DFT results

Calculations on Fe2Co2Ni (R3m) with SevenNet-0 (machine-learned potential) (remark: without LO-TO splitting) yield a highest Γ-point phonon frequency of 309 cm-1. Calculations on ordered W₀.₅Mo₀.₅S₂ (P-6m2, No. 187) (+1.2% strain applied along the [0001] axis) with PBE+D3(BJ) (remark: without LO-TO splitting) yield a highest Γ-point phonon frequency of 466 cm-1. With PET-MAD-S 1.6 (machine-learned potential), we obtain for δ′-NbN (P6₃/mmc, No. 194) (remark: without LO-TO splitting) a highest Γ-point phonon frequency of 663 cm-1. With Stillinger-Weber (force field), we obtain for ordered Hg₀.₅Zn₀.₅S (R3m, No. 160) (at p = 4 GPa) (remark: without LO-TO splitting) a highest Γ-point phonon frequency of 472 cm-1. Calculations on RbCuTe (P4/nmm, No. 129) (under biaxial strain of -0.5% in the (001) plane) with PET-OMAD-S (machine-learned potential) (remark: without LO-TO splitting) yield a highest Γ-point phonon frequency of 137 cm-1. Calculations on ScGaAs2O8 (P-4) with GGA-PBEsol (remark: without LO-TO splitting) yield a highest Γ-point phonon frequency of 935 cm-1. With Stillinger-Weber (force field), we obtain for hexagonal GaN (under biaxial strain of +2.4% in the (0001) plane) (remark: without LO-TO splitting) a highest Γ-point phonon frequency of 842 cm-1. When unstrained GaN (P63mc) is measured, the highest zone-centre phonon is 692 cm⁻¹ (300 K, inelastic x-ray scattering). With GGA-PBE, we obtain for MoP (P-6m2, No. 187) (remark: without LO-TO splitting) a highest Γ-point phonon frequency of 400 cm-1. As measured, it has a highest zone-centre phonon of 409 cm⁻¹ (single crystal, Raman at room temperature). Calculations on TiS₂ (P-3m1, No. 164) (+1.5% biaxial strain in (0001), no Poisson relaxation) with PBE+D3(BJ) (remark: without LO-TO splitting) yield a highest Γ-point phonon frequency of 368 cm-1. With PET-MAD-S 1.6 (machine-learned potential), we obtain for Li2KInF6 (Fm-3m) (remark: without LO-TO splitting) a highest Γ-point phonon frequency of 561 cm-1. With PET-OMat-S+D3(BJ) (machine-learned potential), we obtain for CdHgZnTe₃ (P3m1, No. 156) (remark: without LO-TO splitting) a highest Γ-point phonon frequency of 184 cm-1. With GGA-PBEsol, we obtain for hcp Co (P6₃/mmc, No. 194) (remark: without LO-TO splitting) a highest Γ-point phonon frequency of 268 cm-1. With MACE-MPA-0 (machine-learned potential), we obtain for In₂GaAlS₆ (P-6m2, No. 187) (remark: without LO-TO splitting) a highest Γ-point phonon frequency of 404 cm-1. Calculations on NbSiC₂ (P-4m2, No. 115) with GGA-PBE (remark: without LO-TO splitting) yield a highest Γ-point phonon frequency of 678 cm-1. With PET-OMat-S (machine-learned potential), we obtain for Zr4CAs4 (I4/mmm) (remark: without LO-TO splitting) a highest Γ-point phonon frequency of 322 cm-1. With PET-OMat-S (machine-learned potential), we obtain for YAl₄BN₆ (P3m1, No. 156) (remark: without LO-TO splitting) a highest Γ-point phonon frequency of 1126 cm-1.